Calculated properties

Q: What does HSE06 give for SmMn2Ge2 in I4/mmm?
A: The net magnetic moment μ is 2.75 μB per atom.
In experiments on SmMn2Ge2 (I4/mmm), the saturation moment per atom is 0.68 μB (powder, 1.5 K, magnetisation to 7 T).

Task: estimate the r2SCAN result for TiNb5Ga2C2 in Amm2 (on the lattice of Zr5TiGa2C2).
Answer: K0 63 GPa

Task: estimate the PBEsol result for NiCu2Mn2O6 in R3.
Answer: volumetric mass density 6.144 g/cm³, average nearest-neighbour interatomic distance 1.953 Å, cell parameter a 4.937 Å, unit-cell parameter c 15.05 Å and average distance from the Cu site to its 11 nearest neighbors 2.439 Å

Task: estimate the r2SCAN result for Ta2TiSi3C6 in P3m1 (+2% biaxial strain in the (11-20) plane).
Answer: (11-20) out-of-plane strain -1.077 %

Task: estimate the PBEsol+DMFT result for V4ZnC2As in P-6m2 (+1.5% uniaxial strain along [11-20]).
Answer: calculated band gap 0.00 eV

Q: What does r2SCAN give for Ga3AlPSb3 in R3m (-0.5% biaxial strain in the (0001) plane)?
A: The N(E) within ~0.2 eV of EF is 0.031 states/eV per atom, the E(ε) − E(0) is 0.565 meV atom⁻¹ and the avg. in-plane stress (+ = tension) is -0.656 GPa.

Task: estimate the PBEsol result for Sr4As2ClBr in Imma.
Answer: formation energy from the elements -1.63 eV/atom

Q: What does rev-vdW-DF2 give for C26H10F4S4 in P21/c (remark: doubtful)?
A: The reciprocal of the direction-averaged inverse hole effective mass is 4.991 m0.

Task: estimate the PBEsol result for Ti3Mo4 in I4/mmm (-1.6% biaxial strain in the (001) plane).
Answer: N(E) within ~0.2 eV of EF 1.040 states/eV per atom, E(ε) − E(0) 8.866 meV atom⁻¹ and avg. in-plane stress (+ = tension) -5.853 GPa

Task: estimate the vdW-DF-cx result for RhPt3 in Pm-3m (-1.2% biaxial strain in the (001) plane).
Answer: N(E) within ~0.2 eV of EF 1.765 states/eV per atom, mean Fermi speed 3.518 10⁵ m/s, E(ε) − E(0) 4.516 meV atom⁻¹ and avg. in-plane stress (+ = tension) -4.234 GPa

Q: What does HSE06 give for Mg2In4AlZnSn4 in I222 (-0.5% biaxial strain in the (010) plane)?
A: The calculated band gap is 0.00 eV.

Task: estimate the HSE06 result for FeIr4Zn2Sn in P4/mmm.
Answer: N(E) within ~0.2 eV of EF 0.150 states/eV per atom, spin polarization around the Fermi energy 6.52 % and maximum site-projected spin moment 3.711 μ_B

Q: What does LDA give for CrAu3 in Pm-3m?
A: The Poisson's ratio νH in the Hill approximation is 0.431, the aggregate compressional wave velocity VP is 3.545 km s⁻¹, the speed of sound (shear waves, polycrystal) is 1.234 km s⁻¹ and the Debye temperature from elastic wave velocities is 165.6 K.

Task: estimate the r2SCAN result for ilmenite-type ZnSnO3 in R-3 (+0.5% uniaxial strain along [0001]).
Answer: cell parameter a 5.304 Å, unit-cell parameter c 14.15 Å, volumetric mass density 6.709 g/cm³, average nearest-neighbour interatomic distance 2.036 Å, minimum first-shell coordination distance d_min of Zn 2.034 Å and maximum distance from Zn to its first-shell neighbors 2.297 Å
As measured, unstrained ZnSnO3 (ilmenite, R-3) has a = 5.284, c = 14.091 Å (powder X-ray diffraction).

Task: estimate the r²SCAN+rVV10 result for Li2MoTe4 in I-42m (at 4 GPa).
Answer: volumetric strain -16.71 %

Task: estimate the HSE06 result for Bi2SbS2 in C2/m (+4.5% biaxial strain in the (001) plane).
Answer: volume 30.3 A^3/atom

Task: estimate the PBEsol result for Ni6SiGe in P4/mmm.
Answer: volume 10.6 A^3/atom

Task: estimate the HSE06 result for TiAl4 in I4/m.
Answer: calculated band gap 0.00 eV

Q: What does TASK give for C14H18Br2N2Pd in P-1 (at 6 GPa)?
A: The calculated lowest direct band-gap energy E_dir is 2.923 eV.

Task: estimate the LDA result for Al2NbB4 in Immm.
Answer: N(E) within ~0.2 eV of EF 0.226 states/eV per atom

Task: estimate the r2SCAN result for Lu2Bi4O9 in C2/m (remark: doubtful).
Answer: reciprocal of the direction-averaged inverse hole effective mass 2.867 m0

Task: estimate the r2SCAN result for Zr5In2N3 in R-3m (on the lattice of Ti5In2N3).
Answer: average nearest-neighbour interatomic distance 2.301 Å and average distance from the Zr site to the atoms in its nearest-neighbour shell 2.166 Å

Q: What does PET-OMat-S (machine-learned potential) give for Ni3Pd2Al in C2/m (remark: without LO-TO splitting)?
A: The highest-frequency Γ mode without LO–TO splitting is 285 cm⁻¹.

Q: What does TASK give for HgZn5S5Se in P3m1?
A: The calculated band gap is 2.20 eV.

Q: What does PBEsol+DMFT give for NiCu3O6 in Cmmm?
A: The calculated band gap is 0.00 eV.

Q: What does PBEsol give for Gd2CuO4 in I4/mmm (-1.6% uniaxial strain along [100])?
A: The N(E) within ~0.2 eV of EF is 0.111 states/eV per atom, the spin polarization around the Fermi energy is 11.34 %, the maximum site-projected spin moment is 6.772 μ_B, the E(ε) − E(0) is 2.106 meV atom⁻¹ and the uniaxial stress σ (positive in tension) is -3.251 GPa.

Q: What does r2SCAN give for V5B6 in Cmmm (+2.4% biaxial strain in the (001) plane, other dimensions held)?
A: The N(E) within ~0.4 eV of EF is 0.381 states/eV per atom, the E(ε) − E(0) is 22.16 meV atom⁻¹ and the avg. in-plane stress (+ = tension) is 16.32 GPa.

Q: What does r2SCAN give for KFeO3 in Pm-3m (remark: doubtful)?
A: The formation energy from the elements is -1.30 eV/atom.

Task: estimate the r2SCAN result for VSi2 in I4/mmm (on the lattice of VGe2).
Answer: N(E) within ~0.2 eV of EF 0.440 states/eV per atom, mean Fermi speed 4.908 10⁵ m/s, VRH shear modulus G 98.07 GPa, Young's modulus (Voigt–Reuss–Hill average) 215.0 GPa, elastic stiffness constant C11 157.7 GPa and elastic stiffness constant C12 79.35 GPa
In the lab, unstrained VSi2 (P6222) shows a shear modulus of 142 GPa and a Young's modulus of 331 GPa.

Q: What does PBEsol give for Zr3Ru2Pt in P4/mmm?
A: The formation energy from the elements is -0.71 eV/atom.

Task: estimate the HISS result for MnFe in P-3m1.
Answer: N(E) within ~0.2 eV of EF 0.536 states/eV per atom

Q: What does PBEsol give for Cu2GaScO4 in P-3m1 (on the lattice of Cu2GaAlO4) (remark: without LO-TO splitting)?
A: The highest-frequency Γ mode without LO–TO splitting is 836 cm⁻¹.